First-principles data

Compound, Space group, Case, Functional, Remark, Result, measured
HgZnS2, "P3m1, #156", at 3 GPa, DFT-LDA, -, mean electron mass 0.07 m_e, -
CuZrWO6, "P4_2nm, #102", +1% biaxial strain in the (110) plane, GGA-PBEsol, -, strain normal to the (110) plane -0.852 %, -
LiMnSeTe, Cm, "+3% uniaxial strain along [100], other dimensions held", GGA-PBEsol, -, "density of states within about 0.4 eV of the Fermi level 0.246 states/eV per atom; largest spin moment on one atom 3.922 μB; uniaxial stress, positive in tension 1.887 GPa", -
ScZnInO4, "R3m, #160", -, DFT-LDA, -, hole mass (harmonic mean over directions) 1.920 m_e, -
Na2HgI4, "I-4, #82", +1% biaxial strain in the (001) plane, GGA-PBEsol, -, "hole mass (harmonic mean over directions) 0.829 m_e; energy relative to the unstrained cell 0.169 meV/atom; mean in-plane stress, positive in tension 0.057 GPa", -
Co2RuPd2Si5, "P4mm, #99", -, GGA-PBEsol, -, energy of formation -0.46 eV/atom, -
In4S3Te3, "C2/m, #12", +1% biaxial strain in the (100) plane, DFT-LDA, -, density of states within about 0.2 eV of the Fermi level 0.171 states/eV per atom, -
wurtzite CdS, P63mc, -, HSE06 hybrid DFT, -, calculated band gap 1.96 eV, band gap = 2.42 eV
Pb2TiSnO6, "P4/mmm, #123", P4/mmm order with 33% unlike pairs, PET-MAD-S 1.6 (machine-learned potential), -, volume 12.9 Å³/atom, -
HgZnGaP2, "P2/m, #10", -, DFT-LDA, -, density of states within about 0.2 eV of the Fermi level 0.326 states/eV per atom, -
Zr5NbC3N3, "P3m1, #156", -, MACE-MPA-0 (machine-learned potential), -, shear modulus (Hill average) 161.9 GPa; Young's modulus (Hill average) 402.0 GPa; elastic constant C11 473.3 GPa; elastic constant C12 153.4 GPa; elastic constant C13 156.2 GPa; elastic constant C33 455.7 GPa, -
HgZn5S6, "P3m1, #156", -, Stillinger-Weber (force field), -, lowest optical phonon at the zone centre (negative if imaginary) 32.73 cm⁻¹, -
BeSiCSe, -, sheet, GGA-PBE, doubtful, ionization energy 5.05 eV, -
Al2B3N3P2, Cm, at 5 GPa, LAK, doubtful, mean electron mass 0.49 m_e, -
LuSbPNF2, "Pm, #6", +2.4% biaxial strain in the (010) plane, GGA-PBE, -, "energy relative to the unstrained cell 7.823 meV/atom; mean in-plane stress, positive in tension 2.950 GPa", -
InAlSe3, R-3, on the lattice of InAlS3, WC, -, calculated band gap 1.15 eV, -
Co2Ag, "I4/mmm, #139", "-3.6% biaxial strain in the (001) plane, other dimensions held", MACE-MPA-0 (machine-learned potential), -, "energy relative to the unstrained cell 34.55 meV/atom; mean in-plane stress, positive in tension -12.75 GPa", -
WSSe, "P-3m1, #164", P-3m1 order with 14% unlike pairs, vdW-DF-C09, doubtful: it includes the strain energy of another functional's geometry, energy relative to the P-6m2 order -1.048 meV/atom, -
NaInTe2, I4/mcm, at 2 GPa, r2SCAN meta-GGA, -, change in volume -7.343 %, -
In4GaPSb4, "Cm, #8", -, r2SCAN meta-GGA, -, volume 31.8 Å³/atom, -
Nd2Ru3Fe3Si4, "P2/m, #10", -, PET-OMat-S (machine-learned potential), -, volume 15.6 Å³/atom, -
In2PAs, "R3m, #160", +1.2% biaxial strain in the (11-20) plane, GGA-PBE, -, volume 28.5 Å³/atom, -
WMoSe4, -, "nanosheet, +3.6% uniaxial strain in its plane, at right angles to a shortest lattice vector", GGA-PBE, -, calculated smallest direct gap 1.436 eV, -
SnGeO4, Cmmm, +1.5% uniaxial strain along [100], AM05, -, "energy relative to the unstrained cell 2.349 meV/atom; uniaxial stress, positive in tension 4.489 GPa", -
ScTaN2, P63/mmc, +1.5% shear strain between [11-20] and [0001], revTPSS, -, density of states within about 0.2 eV of the Fermi level 0.015 states/eV per atom, -
CrReCo2P2, "Pmn2_1, #31", -, GGA-PBE, -, density 9.943 g/cm³; mean distance to the nearest neighbour 2.260 Å; lattice constant a 3.637 Å; lattice constant b 5.737 Å; lattice constant c 6.692 Å; mean distance from the Cr site to its first shell of neighbours 2.400 Å, -
HgGeSe2, Pmn21, -2.4% biaxial strain in the (001) plane, PET-MAD-S 1.6+D3(BJ) (machine-learned potential), doubtful: it relaxed to a cell whose proportions differ from the given one's by over 8%, volume 23.8 Å³/atom, -
Gd5Ni6Ga11, Cmmm, -, PBE+U, -, lattice constant a 13.50 Å; lattice constant b 13.75 Å; lattice constant c 4.133 Å, -
GdEuP6, C2/m, -, PBE+U, -, largest spin moment on one atom 6.910 μB, -
SnSi2O6, C222, at 4 GPa, GGA-PBE, doubtful, hole mass (harmonic mean over directions) 1.789 m_e, -
K2PtH4, "I4/mmm, #139", -, optB88-vdW, -, calculated band gap 2.58 eV, -
In3GaN4, P3m1, -, DFT-LDA, doubtful: so small a gap may close between the k-points, calculated band gap 0.09 eV, -